Calculated properties

Task: estimate the r2SCAN result for the (100) IrGe surface (space group No. 62) (13.9 Å film).
Answer: mean distance to the nearest neighbour 2.455 Å, distance between the film's outermost nuclei 12.88 Å and shortest distance between two atoms 2.426 Å

Q: What does r2SCAN give for Au5CuNi3 (space group No. 42) (remark: doubtful: it includes the strain energy of another functional's geometry)?
A: The formation energy is 0.1 eV/atom.

Q: What does GW (G₀W₀@HSE06) give for a sheet of gray As (space group R-3m) (2 layers)?
A: The calculated smallest direct gap is 2.814 eV.
When bulk As (Cmce) is measured, the band gap is 0.29 eV (quoted from a scanning tunnelling study).

Task: estimate the HSE06 result for Zr2Nb2Pd (space group No. 139).
Answer: density of states within about 0.4 eV of the Fermi level 0.689 states/eV per atom

Task: estimate the LDA result for a Sn dopant on an As site (site 1 of 2) in Al3As2Sb (space group No. 186) (1 in 16).
Answer: calculated widest gap near the Fermi level 0.408 eV and calculated gap between filled and empty levels 0.000 eV

Q: What does optPBE-vdW give for a two-dimensional crystal of HfTa2Te6 (space group No. 12) (1 layer)?
A: The calculated band gap is 0.0 eV.

Q: What does HSE06 give for Ra2BiSb3O12 (space group No. 5) (remark: doubtful: it includes the strain energy of another functional's geometry)?
A: The energy of mixing from RaBi2O6 and RaSb2O6 in the P-31m structure is 2.585 meV/atom.

Task: estimate the SevenNet-0 (machine-learned potential) result for SnGeSi2O8 (space group No. 1).
Answer: volume 17 Å³/atom